Computed values

When Cd6SnSi5P9As3 (P1, no. 1) (intermediate defect pair) is calculated with DFT-HSE06, the calculated widest gap near the Fermi level is 1.950 eV, the calculated gap between filled and empty levels is 1.950 eV and the interaction energy of the pair (negative for attraction) is -0.075 eV.
We ran DFT-HSE06 on Ca5CoO6 (C2/m, no. 12) and found that its calculated widest gap near the Fermi level is 4.136 eV, its calculated gap between filled and empty levels is 4.136 eV and its largest spin moment on one atom is 2.731 μB.
We ran GW (G0W0@PBEsol) on a lead dopant on a barium site in BaLa2ZnO5 (I4/mcm, no. 140) (site fraction 1/4) (remark: doubtful: the step to a band edge, which was taken from another method's bands, may not hold here) and found that its calculated widest gap near the Fermi level is 4.944 eV and its calculated gap between filled and empty levels is 4.944 eV. In experiments on BaLa2ZnO5 (I4/mcm), the optical gap is 4.7 eV (roughly, from a Tauc plot for an indirect gap, at an unstated temperature, by diffuse reflectance, on a powder).
When LiLaPtSn (F-43m, no. 216) is calculated with CAM-B3LYP, the calculated widest gap near the Fermi level is 2.830 eV and the calculated gap between filled and empty levels is 2.830 eV.
When La2W2O9 (P-1, no. 2) is calculated with DFT-HSE06, the calculated widest gap near the Fermi level is 4.475 eV and the calculated gap between filled and empty levels is 4.475 eV.
We ran HSE03 on a cadmium dopant on a bismuth site (site 2 of 2) in Sr2Bi2O5 (Pnma, no. 62) (site fraction 1/8) and found that its calculated widest gap near the Fermi level is 1.852 eV, its calculated gap between filled and empty levels is 0.495 eV, its net spin moment of the cell is 1 μB and its largest spin moment on one atom is 0.476 μB.
We ran DFT-HSE06 on RbLi2BiCl6 (R-3, no. 148) and found that its calculated widest gap near the Fermi level is 4.778 eV and its calculated gap between filled and empty levels is 4.778 eV.
When Ir substituting for Nb in monoclinic AlNbO4 (C2/m) (16.7% Ir) is calculated with DFT-HSE06, the calculated widest gap near the Fermi level is 2.185 eV, the calculated gap between filled and empty levels is 2.185 eV and the net spin moment of the cell is 2 μB.